Computed values

compound & space group & case & functional & remark & result & experiment \\
\hline
CaHfLa₂O₆ & P2₁/c & - & DFT (r2SCAN) & - & computed minimum direct band gap with spin-orbit coupling 5.02 eV & - \\
copper(II) selenate (CuSeO₄) & P2₁/m & - & DFT (r2SCAN) & - & specific heat capacity at constant volume cV (T = 298 K) 0.533 J/(g K) & - \\
SbSe₃Y & P2₁/m & - & r2SCAN+SOC & The undoped crystal's own electrons and holes change the coefficient by 10 μV/K or more up to 10¹⁸ per cm³ at 900 K, and the second set's often at heavier doping and lower temperature too. Those values hang on the gap, and on giving electrons and holes the same relaxation time. r2SCAN usually makes a gap too narrow. HSE06 gives these bands a gap of 1.27 eV & undoped Seebeck coefficient along the best-conducting direction at 600 K -588 uV/K; undoped Seebeck coefficient along the best-conducting direction at 900 K -392 uV/K; S (undoped, second-best conducting axis, 600 K) 124 uV/K; S (undoped, second-best conducting axis, 900 K) 49 uV/K; Seebeck coefficient α without doping (third most conductive axis, T = 600 K) 926 uV/K; Seebeck coefficient α without doping (third most conductive axis, T = 900 K) 666 uV/K & - \\
PbSb2O6 & P-31m & at 300 K & DFT (r2SCAN) & - & median speed of heat-carrying phonons along the lowest-κ direction 1.4 km s⁻¹; median τph (heat carriers, lowest-κ direction) 10 ps & - \\
Cu₄InMn & P6₃mc & - & DFT (PBEsol) & - & current-weighted electron mean free path at 300 K 12 nm; current spin polarization (majority spin positive) 67 % & - \\
andalusite (Al₂O₅Si) & - & - & DFT (r2SCAN) & - & per-axis rms displacement of Al atoms from equilibrium at 298 K 0.062 Å; per-axis rms displacement of Si atoms from equilibrium at 298 K 0.055 Å; per-axis rms displacement of O atoms from equilibrium at 298 K 0.070 Å & - \\
GeSe₂Sr & Pmc2₁ & - & r2SCAN+rVV10 & - & V/N 25.8 Å³ per atom & - \\
barium disulfide (BaS₂) & C2/c & valence-band holes & r2SCAN+SOC & - & thermoelectric power (TEP) at 900 K with doping of 1e+18 per cubic centimetre 810 uV/K; thermoelectric power (TEP) at 900 K with doping of 1e+19 per cubic centimetre 612 uV/K; thermoelectric power (TEP) at 900 K with doping of 1e+20 per cubic centimetre 414 uV/K; thermoelectric power (TEP) at 900 K with doping of 1e+21 per cubic centimetre 218 uV/K & - \\
NdAl3(BO3)4 & R32 & - & hybrid DFT (HSE06) & - & high-frequency relative permittivity 3.05; optical index n 1.75; Δn 0.074; normal-incidence reflectivity from ε∞ 0.074; electronic polarisability 17.9 Å³ per formula unit & refractive index 1.79 (huntite, in the basal plane) \\
BiGdO₄ & C2/c & calculated at 300 K & DFT (r2SCAN) & - & heat-carrier mean free path (median) 27 nm; median vg of heat-carrying phonons 2.4 km s⁻¹; median τph (heat carriers) 10 ps & - \\
palladium(II) selenite (PdSeO₃) & C2/m & valence-band holes & HSE06+SOC & - & thermoelectric power (TEP) at 900 K with doping of 1e+18 per cubic centimetre 756 uV/K; thermoelectric power (TEP) at 900 K with doping of 1e+19 per cubic centimetre 557 uV/K; thermoelectric power (TEP) at 900 K with doping of 1e+20 per cubic centimetre 359 uV/K; thermoelectric power (TEP) at 900 K with doping of 1e+21 per cubic centimetre 167 uV/K & - \\
c-boron monoarsenide & - & - & DFT (r2SCAN) & - & high-frequency relative permittivity 9.32; ionic dielectric constant ε_ion 0.05; optical index n 3.05; Δn 0.000; normal-incidence reflectivity from ε∞ 0.257; electronic polarisability 4.80 Å³ per formula unit & refractive index 3.04 (at 908 nm, Fabry-Perot interference) \\
LiO₂V & C2/m & - & r2SCAN+U & - & computed smallest valence-to-conduction band separation at the same k-point 1.46 eV & - \\
CuNbO₃ & C2/m & - & hybrid DFT (HSE06) & - & high-frequency relative permittivity 4.77; optical index n 2.18; Δn 0.167; normal-incidence reflectivity from ε∞ 0.138; electronic polarisability 9.14 Å³ per formula unit & - \\
BaF₇Ta & P2₁/m & - & DFT (r2SCAN) & - & average vibrational frequency of the barium atoms 100 1/cm; average vibrational frequency of the tantalum atoms 197 1/cm; average vibrational frequency of the fluorine atoms 314 1/cm & - \\
Mg₃MoO₆ & R3 & - & DFT (r2SCAN) & - & static k value 17.2 & - \\
BaIn2Si3O10 & P21/m & - & DFT (r2SCAN) & - & Froehlich coupling parameter of the electron polaron 2.30; polaron binding energy for electrons 131 meV; effective mass of the electron polaron 0.68 m₀; mean polar LO phonon energy 55 meV & - \\
O₆SnWZn & P3̄1c & - & DFT (r2SCAN) & - & highest infrared-active longitudinal optical mode frequency 792 1/cm & - \\
Hf2ZrNi4Bi2Sb2 & I-42m & electrons & r2SCAN+SOC & The undoped crystal's own electrons and holes change the coefficient by 10 μV/K or more up to 10¹⁸ per cm³ at 600 K and up to 10¹⁹ at 900 K, and the second set's often at heavier doping and lower temperature too. Those values hang on the gap, and on giving electrons and holes the same relaxation time. HSE06 gives these bands a gap of 0.61 eV & thermoelectric power (TEP) at 600 K with doping of 1e+18 per cubic centimetre -437 uV/K; thermoelectric power (TEP) at 600 K with doping of 1e+19 per cubic centimetre -460 uV/K; thermoelectric power (TEP) at 600 K with doping of 1e+20 per cubic centimetre -273 uV/K; thermoelectric power (TEP) at 600 K with doping of 1e+21 per cubic centimetre -115 uV/K & - \\
SrCaSn2O6 & Pmn21 & - & DFT (r2SCAN) & - & per-axis rms displacement of Sr atoms from equilibrium at 0 K 0.039 Å; per-axis rms displacement of Ca atoms from equilibrium at 0 K 0.049 Å; per-axis rms displacement of Sn atoms from equilibrium at 0 K 0.029 Å; per-axis rms displacement of O atoms from equilibrium at 0 K 0.057 Å & - \\
beta′-molybdic oxide & P2₁/c & - & DFT (r2SCAN) & - & mean on-site force constant Φii of Mo 737 N/m; mean on-site force constant Φii of O 264 N/m & - \\
BiIrO₈Y₂ & Cmmm & calculated at 600 K & DFT (r2SCAN) & - & heat-carrier mean free path (median) 23 nm; median vg of heat-carrying phonons 3.2 km s⁻¹; median τph (heat carriers) 6.3 ps & - \\
rubidium hydrogen selenate (RbHSeO₄) & P1 & - & DFT (r2SCAN) & - & powder SHG coefficient 0.55 pm/V; largest nonlinear optical coefficient d with fundamental and second harmonic polarised in the same direction 0.99 pm/V; Miller δ 0.215 pm/V & - \\
Cu9SbAs2S12 & I-42m & - & r2SCAN+SOC & The undoped crystal's own electrons and holes change the coefficient by 10 μV/K or more up to 10²⁰ per cm³ at 300 K, up to 10²⁰ at 600 K and up to 10²¹ at 900 K, and the second set's often at heavier doping and lower temperature too. Those values hang on the overlap, and on giving electrons and holes the same relaxation time. r2SCAN can close a real gap. HSE06 gives these bands a gap of 0.62 eV & undoped electrical conductivity over relaxation time along the a axis at 300 K 6.5 ×10¹⁸ per Ω m s; undoped electrical conductivity over relaxation time along the a axis at 600 K 12 ×10¹⁸ per Ω m s; undoped electrical conductivity over relaxation time along the a axis at 900 K 18 ×10¹⁸ per Ω m s; intrinsic c-axis conductivity normalised by the relaxation time τ at 300 K 3.9 ×10¹⁸ per Ω m s; intrinsic c-axis conductivity normalised by the relaxation time τ at 600 K 6.2 ×10¹⁸ per Ω m s; intrinsic c-axis conductivity normalised by the relaxation time τ at 900 K 8.6 ×10¹⁸ per Ω m s & - \\